MnBPO5 (P3_121)
functional: PBE+U
largest atomic spin magnetic moment: 4.680 μ_B

monoclinic MnSb2S4 (C2/m), -0.75% biaxial strain in the (001) plane
functional: rev-vdW-DF2
largest atomic spin magnetic moment: 4.183 μ_B
E(ε) − E(0): 0.744 meV per atom
half-trace of the in-plane stress tensor (compression negative): -0.656 GPa

Fe2Cu5Al intermetallic (Pbam)
functional: DFT-PBE
largest atomic spin magnetic moment: 2.380 μ_B

ilmenite-type MnGeO3 (R-3)
functional: DFT-PBE
largest atomic spin magnetic moment: 4.413 μ_B
measured: ordered moment 4.6 μB (for Mn, 4.2 K, time-of-flight neutron powder diffraction)